{"compound": "cubic SnO2", "space_group": "#205", "method": "WC", "computed largest eigenvalue gap in the neighborhood of the Fermi level [eV]": 0.808, "computed gap between the highest occupied and lowest unoccupied levels [eV]": 0.808, "observed": "SnO2 (P42/mnm): band gap = 3.6 eV (bulk)"}
{"compound": "Ga2AlAs3", "space_group": "Imm2", "method": "revTPSS", "remark": "doubtful: it includes the strain energy of another functional's geometry", "E_f [eV atom⁻¹]": -0.35}
{"compound": "ordered Hf0.5Ti0.5GeSi", "space_group": "#22", "system": "(110) face, 10.7-Å-thick slab", "method": "GGA-PBEsol", "mean density of states in a window of roughly ±0.2 eV centred on E_F [states/eV per atom]": 0.478}
{"compound": "ordered Ge0.5Si0.5O2", "space_group": "#65", "system": "(010) face, 12.3-Å-thick slab", "method": "r2SCAN meta-GGA", "valence band maximum below the vacuum level [eV]": 8.14}
{"compound": "Y2O3", "space_group": "R-3c", "method": "GGA-PBEsol", "atomic volume [Å³ per atom]": 14.3, "observed": "Y2O3 (Ia-3): volume = 14.89 Å³/atom (diffraction)"}
{"compound": "Cs4HfZrIBr11", "space_group": "Cm", "method": "PET-OMat-S+D3(BJ) (machine-learned potential)", "E_f [eV atom⁻¹]": -1.94}
{"compound": "InGaAlP3", "space_group": "#156", "system": "Cd substituting for In (CdIn), 1/4 substitution", "method": "GGA-PBEsol", "cell parameter a [angstrom]": 3.929, "unit-cell parameter c [angstrom]": 9.777, "⟨d_NN⟩ (dopant site, 4-fold coordination) [angstrom]": 2.498, "change in average atomic volume [%]": -0.594}
{"compound": "4H(b)-TaSe2", "system": "atomically thin sheet, 2-layer", "method": "PBE+D3(BJ)", "cleavage energy E_cl [J m-2]": 0.64}